Simulation summary

PET-OMat-S (machine-learned potential) run on Sr2AsCl (R-3m) finished: cell volume per atom = 32.0 Å^3/atom
HSE06 run on AlTa2W5 (Pm) finished: cell volume per atom = 16.2 Å^3/atom
BLYP run on wurtzite AlN (P63mc) finished: cell volume per atom = 10.8 Å^3/atom [experiment: volume 10.43 Å³/atom (diffraction)]
PBEsol run on PbCrO4 (lead(II) chromate) (I41/a, tetragonal) finished: cell volume per atom = 13.7 Å^3/atom [experiment: PbCrO4 (P21/c): volume 14.67 Å³/atom (diffraction)]